Computed values

HSE06 run on calcium manganese nickel oxide Ca3MnNiO6 (space group R-3c), neutral vacancy on the Ni sublattice (V_Ni), supercell of 44 atoms (remark: not the ground state) finished: calculated widest gap near the Fermi level = 3.245 eV, calculated gap between filled and empty levels = 0.146 eV, net spin moment of the cell = 16 μB, largest spin moment on one atom = 2.703 μB
PBEsol0 run on Pb7Se2Te5 (space group P-1), neutral Se antisite on the Te site (Se_Te) (site 1 of 3), supercell of 28 atoms finished: calculated widest gap near the Fermi level = 1.438 eV, calculated gap between filled and empty levels = 1.438 eV
r²SCAN run on chalcopyrite ZnGeP2 finished: calculated widest gap near the Fermi level = 1.438 eV, calculated gap between filled and empty levels = 1.438 eV [lab value: band gap 2.0 eV (single crystal, absorption edge and electroreflectance)]
Hartree-Fock run on rutile SnO2, substitutional Na on the Sn site (Na_Sn), 6.25% Na substitution (remark: doubtful: the cell isn't fully relaxed) finished: calculated widest gap near the Fermi level = 6.676 eV [lab value: undoped SnO2 (tetragonal, P42/mnm): band gap 3.6 eV]
r²SCAN run on potassium cadmium tin sulfide K2CdSnS4 (space group C2), substitutional I on the S site (I_S) (site 2 of 2), 25% I substitution (remark: doubtful) finished: calculated widest gap near the Fermi level = 0.989 eV [lab value: undoped K2CdSnS4 (monoclinic): band gap 2.2 eV]
B3PW91 run on strontium hafnium oxide SrHfO3 (space group R-3c), substitutional Sb on the Hf site (Sb_Hf), on 1 of 6 sublattice sites finished: calculated widest gap near the Fermi level = 3.256 eV, calculated gap between filled and empty levels = 1.564 eV, net spin moment of the cell = 1 μB, largest spin moment on one atom = 0.355 μB [lab value: undoped SrHfO3 (cubic perovskite, Pm-3m): band gap 6.1 eV]
HSEsol run on magnesium silver fluoride Mg2AgF5 (space group Cmcm), neutral vacancy on the F sublattice (V_F) (site 1 of 3), supercell of 48 atoms finished: calculated widest gap near the Fermi level = 2.123 eV, calculated gap between filled and empty levels = 1.153 eV, net spin moment of the cell = 1 μB, largest spin moment on one atom = 0.177 μB
PBEsol run on Cs2PoI6 (space group Fm-3m), substitutional Hf on the Po site (Hf_Po), on 1 of 4 sublattice sites finished: calculated widest gap near the Fermi level = 1.290 eV, calculated gap between filled and empty levels = 1.290 eV
BEEF-vdW run on hexagonal YGaO3 (space group P63cm) finished: calculated widest gap near the Fermi level = 3.195 eV, calculated gap between filled and empty levels = 3.195 eV
HSE06 run on Al2SSe2 (space group I41md), neutral vacancy on the S sublattice (V_S), supercell of 30 atoms finished: calculated widest gap near the Fermi level = 1.781 eV, calculated gap between filled and empty levels = 1.781 eV
HSE06 run on barium cobalt oxide Ba5Co5O14 (space group P-3m1) (remark: doubtful) finished: calculated widest gap near the Fermi level = 2.108 eV
r²SCAN run on silver cadmium aluminum oxide AgCd2AlO4 (space group I-42m), substitutional Zn on the Cd site (Zn_Cd), on 1 of 8 sublattice sites finished: calculated widest gap near the Fermi level = 0.322 eV, calculated gap between filled and empty levels = 0.322 eV